crystal	symmetry	case	method	remark	result	expt.
ordered Sn₀.₅Ge₀.₅Se	Pmc2₁	2D form, 4 layers	rev-vdW-DF2	doubtful	energy of cleavage 0.53 J/m^2	-
ordered K₂Se₀.₅Te₀.₅	R3̄m	-	DFT-PBE	doubtful	hole effective mass (harmonic mean over directions) 3.035 m_0	-
TiMoSi2	P-6m2	(010) surface, 7.3 Å film	DFT (LDA)	doubtful: it includes the strain energy of another functional's geometry	surface energy per unit area 2.36 J/m^2	-
copper	Fm3̄m	neutral lattice vacancy, 27-atom cell, from the pure elements	GFN1-xTB (tight binding)	-	ΔE_f 0.18 eV	Cu (Fm-3m): vacancy formation energy 1.26 eV (by positron annihilation)
(001) bcc iron surface	-	10.1 Å film	DFT-PBE	-	net magnetic moment μ 2.43 μB per atom	-
antiperovskite Ca₃PbO	-	manganese atom occupying a lead lattice site, 1 in 8	AM05+U	doubtful: the moment doesn't fit the electron count, so bands are partly filled on this k-mesh	net spin magnetic moment per cell 5.503 μ_B; maximum local spin moment 4.710 μ_B	-
AlIn₃Ga₂As₆	P1	-	PET-OMat-S+D3(BJ) (machine-learned potential)	-	bulk modulus B 61 GPa	-
titanium diselenide	-	2D form	DFT-PBEsol	-	a-axis lattice constant 3.474 Å; ⟨d_NN⟩ 2.532 Å; z_max − z_min of the atomic positions 3.091 Å; average distance from Ti to its 6 nearest neighbors 2.532 Å	-
cubic germanium telluride	Fm3̄m	neutral tellurium-on-germanium antisite, 32-atom cell, Ge-rich	DFT-PBEsol	-	ΔE_f 1.10 eV	-
In₅AlAs₆	P1	neutral indium-on-arsenic antisite (site 5 of 6), 24-atom cell, from the pure elements	RPBE	doubtful: it includes the strain energy of another functional's geometry	ΔE_f 2.44 eV	-
(112̄0) anti-CdI2-type tantalum hemicarbide surface	-	4.6 Å film	DFT-PBE	doubtful: it includes the strain energy of another functional's geometry	surface energy per unit area 3.47 J/m^2	-
(010) YInB₂N₄ surface	Cm	4.3 Å film	HSE06@PBE	-	calculated smallest valence-to-conduction band gap at the same k-point 1.801 eV	-
(100) ordered Ge₀.₅Si₀.₅O₂ surface	P2₁	4.3 Å film	LAK	-	calculated smallest valence-to-conduction band gap at the same k-point 4.917 eV	-
Cs₂PbSnI₄Br₂	Pmmm	-	SevenNet-l3i5 (machine-learned potential)	-	formation energy from the elements -1.17 eV atom⁻¹	-
AlInB6N8	Cm	-	DFT (LDA)	doubtful: it includes the strain energy of another functional's geometry	formation energy from the elements -0.98 eV atom⁻¹	-
(001) rutile germania surface	-	4.4 Å film	DFT-PBE	-	surface energy per unit area 2.16 J/m^2	-
ordered PdPtSi₀.₅Ge₁.₅	Pm	-	MACE-MPA-0 (machine-learned potential)	-	formation energy from the elements -0.50 eV atom⁻¹	-
(110) zinc telluride surface	F4̄3m	4.4 Å film	DFT-PBEsol	doubtful: it includes the strain energy of another functional's geometry	surface energy per unit area 0.35 J/m^2	surface energy 0.56 J/m² ((110) face, fracture energy, fracture experiments)
sphalerite (zinc sulphide)	-	(110) surface, 15.2 Å film	r²SCAN+D3(BJ)	-	electron affinity χ 3.38 eV	electron affinity 3.8 eV ((110) face, photoemission ionisation energy minus band gap)
(112̄0) FeCoSi₄ surface	R3̄m	5.7 Å film	DFT-PBE	doubtful	⟨d_NN⟩ 2.290 Å; slab thickness between the outermost nuclei 3.936 Å; shortest nearest-neighbor distance 2.259 Å	-
ordered Bi₂Te₀.₅S₁.₅Se	P2/m	-	PBE+D3(BJ)	doubtful	hole effective mass (harmonic mean over directions) 0.201 m_0	-
ordered NaTa₀.₅Nb₀.₅O₃	R3	-	DFT-PBE	-	volume per atom 12.3 Å³ per atom	-
Hf₂Ta₃C₅	R3̄m	-	DFT-PBEsol	-	near-Fermi-level density of states (DOS, window half-width ≈ 0.4 eV) 0.268 states/eV per atom	-
AlIn3P2As2	Pm	-	PET-OMat-S (machine-learned potential)	-	bulk modulus B 57 GPa	-